We ran DFT (LDA) on ε-hafnium dihydride (I4/mmm) and found that its elastic-constant Debye temperature T_D is 294.0 K.
When NaPCO (R3m) is calculated with DFT-PBE (remark: doubtful: it relaxed to a cell whose proportions differ from the given one's by over 8%), the effective mass of electrons is 1.68 m_e.
We ran DFT-PBEsol on YCo2Ge2 (I4/mmm) and found that its cell volume per atom is 15.3 Å³/atom.
We ran LAK on rock-salt magnesium oxide (under uniaxial strain of -1.6% in the [001] direction) and found that its directionally averaged hole effective mass (harmonic mean) is 0.916 m_e, its elastic strain energy is 1.165 meV atom⁻¹ and its uniaxial stress (+ tensile, − compressive) is -4.950 GPa.
When aluminum (Al) (Fm-3m) (under uniaxial strain of +1% in the [001] direction) is calculated with DFT-r2SCAN, the resistivity ρ at 300 K is 2.2 micro-ohm cm. Experimentally, unstrained Al (Fm-3m) has a resistivity of 2.8 μΩ cm (bulk value).
When cubic boron arsenide (F-43m) (under uniaxial strain of +1.2% in the [111] direction) is calculated with PBE+D3, the computed E_g^dir is 3.123 eV. In the lab, unstrained BAs (F-43m) shows a smallest direct gap of 4.12 eV (298 K, ellipsometry).
We ran PET-OMat-S (machine-learned potential) on TiWRuC (P63mc) and found that its C44 is 72.51 GPa, its isotropic Poisson ratio (VRH) is 0.311, its longitudinal sound speed in the polycrystalline material is 5.873 km/s, its polycrystalline transverse sound velocity is 3.075 km/s and its elastic-constant Debye temperature T_D is 436.9 K.
We ran DFT-r2SCAN on rock-salt calcium selenide (Fm-3m) (at 3 GPa) and found that its directionally averaged hole effective mass (harmonic mean) is 0.414 m_e.
When YGaN2 (P-4m2) is calculated with DFT-r2SCAN, the ΔE_f is -1.00 eV/atom.
We ran DFT-r2SCAN on anti-CdI2-type tantalum hemicarbide (-3.6% biaxial strain parallel to (0001)) and found that its electronic density of states near the Fermi level (within about 0.2 eV) is 0.207 states/eV per atom, its intraband plasma frequency ω_p (isotropic average) is 3.932 eV, its free-carrier plasma energy in the ab plane is 3.934 eV, its c-axis Drude plasma frequency is 3.929 eV, its directionally averaged resistivity–mean free path product is 21.34 10⁻¹⁶ Ω m² and its basal-plane ρλ is 21.22 10⁻¹⁶ Ω m².
We ran DFT-PBEsol on hcp silver (P63/mmc) (under uniaxial strain of +2% in the [1-100] direction) and found that its lattice parameter a is 2.908 Å, its unit-cell edge length c is 4.665 Å, its calculated density is 10.65 g/cm³, its average nearest-neighbor distance is 2.842 Å, its d_min(Ag–first shell) is 2.842 Å and its d_max from Ag to its first coordination shell is 2.908 Å. Measurements on unstrained Ag (P63/mmc) find a = 2.93, c = 4.79 Å (diffraction). Measurements on unstrained Ag (cubic close-packed, Fm-3m) find a density of 10.5 g/cm³.
When AgIr3 (Pm-3m) is calculated with PBEsol+SOC, the electronic density of states near the Fermi level (within about 0.4 eV) is 1.331 states/eV per atom.